Simulation summary

SevenNet-l3i5 (machine-learned potential) predicts that SnGeS2 (P4/mmm) has an elastic constant C44 of 16.24 GPa, a Poisson's ratio (Hill average) of 0.298, a longitudinal speed of sound in a polycrystal of 4.548 km/s, a transverse speed of sound in a polycrystal of 2.439 km/s and an elastic Debye temperature of 286.4 K.
PET-OMat-S (machine-learned potential) predicts that In₄Sn₄Bi₃Sb (P-43m) (pressure: 2 GPa) has a volume of 33.0 Å³/atom.
HSE06 gives Ba₃Hf₂O₇ (I4/mmm) a theoretical smallest direct gap of 5.307 eV.
In the lab, unstrained CdAs2 (tetragonal, I4122) shows a hole mass of 0.094 m_e (single crystal, longitudinal, cyclotron resonance). r2SCAN gives CdAs2 (I4122) (-1.6% biaxial strain in the (100) plane) (remark: doubtful) a hole mass (harmonic mean over directions) of 0.216 m_e.
PBEsol gives Ag₂HgGeSe₄ (Pmn2₁) (in the Ag₂HgSnSe₄ lattice) a theoretical band gap of 0.00 eV.
PET-OMat-S (machine-learned potential) gives NaOsBr₆ (R-3m) (pressure: 1 GPa) a volume of 33.8 Å³/atom.
HSE06 gives Nb₈In (I4/mmm) a density of states within about 0.2 eV of the Fermi level of 0.834 states/eV per atom.
HSE06 predicts that IrNi6Au (P4/mmm) has a theoretical band gap of 0.00 eV.
rev-vdW-DF2 predicts that Ca2LaInS4 (P2/m) (+2.4% biaxial strain in the (001) plane) has a theoretical band gap of 0.00 eV.
PET-OMat-S (machine-learned potential) gives Sc₂In₃Al₂N₇ (I4mm) (remark: without LO-TO splitting) a top optical phonon of 751 cm-1.
r2SCAN+rVV10 gives Al₄GaN₄As (I-4m2) a volume of 12.4 Å³/atom.
In experiments on Mg2SnS4 (Pnma), the highest zone-centre phonon is 400 cm⁻¹ (Raman). PBEsol gives Mg₂SnS₄ (P-3m1) (remark: without LO-TO splitting) a top optical phonon of 401 cm-1.
r2SCAN+D3(BJ) predicts that ZrTi₃Se₁₂ (Cm) (+0.5% [100] uniaxial strain) has a volume of 22.3 Å³/atom.
r2SCAN predicts that PtCo4Ni3 (P3m1) has an energy of formation of 0.04 eV/atom.
In the lab, unstrained SiO2 (α-quartz, P3121) shows a band gap of 8.9 eV. r2SCAN gives low cristobalite (silicon(IV) oxide) (+4.5% [001]/[110] shear strain) a theoretical band gap of 6.26 eV.
In experiments on PbTe (Fm-3m), the volume is 29.18 Å³/atom (diffraction). PBEsol gives zinc-blende PbTe (F-43m) a volume of 46.5 Å³/atom.
r2SCAN+SOC predicts that BaCa3Rh6Cu2 (R3m) (-1.2% uniaxial strain along [0001]) has a density of states within about 0.4 eV of the Fermi level of 0.857 states/eV per atom.
In experiments on unstrained Ti4AlN3 (P63/mmc), the volume is 11.33 Å³/atom (diffraction). MACE-MPA-0 (machine-learned potential) gives Ti₄AlN₃ (P6₃/mmc) ((10-10) biaxial strain, ε = +1%) a volume of 11.5 Å³/atom.
PBEsol predicts that InGaAl2N3P (Ima2) has an energy relative to the Cm order of 12.51 meV/atom.
TM gives SrMgCdSi₂ (P4₂/mmc) a volume of 21.8 Å³/atom.
Experimentally, Cu2ZnSiTe4 (I-42m) has a band gap of 1.47 eV (tetragonal). HSE06 predicts that stannite Cu2ZnSiTe4 (I-42m) has a theoretical band gap of 1.12 eV.
PBEsol gives Ti2Ag5 (I4/mmm) an energy of formation of -0.04 eV/atom.
r2SCAN gives BaPd₂Si₂ (P4/nmm) (remark: without LO-TO splitting) a top optical phonon of 292 cm-1.
HSEsol predicts that Ti₅Fe₄Au (P4/mmm) has a density of states within about 0.2 eV of the Fermi level of 0.342 states/eV per atom.